Calculated properties

NiPtO4 (P2/m, #10) by rev-vdW-DF2 => formation energy -0.7 eV per atom
SnGeSi4 (Cm, #8) by r2SCAN meta-GGA => formation energy 0.2 eV per atom
TiNbGeSi3 (C2) by SevenNet-l3i5 (machine-learned potential) => formation energy -0.5 eV per atom
Mg3Zn2CdO6 (P31m, #157) by r2SCAN meta-GGA => formation energy -2.2 eV per atom
ordered AlSb0.75As0.25 (P-43m, #215) by SevenNet-0 (machine-learned potential) => formation energy -0.3 eV per atom
ordered In0.5Al0.25Ga0.25Se0.5Te0.5 (Pm, #6) by PET-OMat-S+D3(BJ) (machine-learned potential) => formation energy -0.4 eV per atom
PtAu (P4/mmm) by DFT (PBE) (remark: doubtful: it includes the strain energy of another functional's geometry) => formation energy 0.1 eV per atom
ordered Ta0.5Nb0.5WS4 (Pmm2, #25) by r2SCAN+D3(BJ) => formation energy -1.1 eV per atom
ordered InSe0.5S0.5 (R3m, #160) by PBE+D3(BJ) => formation energy -0.5 eV per atom
ordered In0.5Ga0.5Se (P6_3mc, #186), nanosheet, 1 monolayer by PBE+D3(BJ) => formation energy -0.4 eV per atom
Sc2VN3 (P-3m1, #164) by DFT (PBEsol) (remark: doubtful: it includes the strain energy of another functional's geometry) => formation energy -1.8 eV per atom
ZrTe2 (P-3m1) by MACE-MPA-0 (machine-learned potential) (remark: doubtful: it includes the strain energy of another functional's geometry) => formation energy -0.9 eV per atom [experiment: formation enthalpy = -294.1 kJ/mol (powder, 298.15 K, fluorine combustion calorimetry)]
monoclinic ZrO2 (P21/c) by DFT (PBE) => formation energy -3.4 eV per atom [experiment: formation enthalpy = -262.3 kcal/mol (monoclinic, 298 K)]
BaSrZrTiO6 (Pmmm) by SevenNet-0 (machine-learned potential) => formation energy -3.2 eV per atom
Al2TaNbO8 (Cm) by DFT (PBEsol) (remark: doubtful: it includes the strain energy of another functional's geometry) => formation energy -2.9 eV per atom
Mn3Co2IrGe6 (Cmmm, #65) by DFT (PBEsol) => formation energy -0.2 eV per atom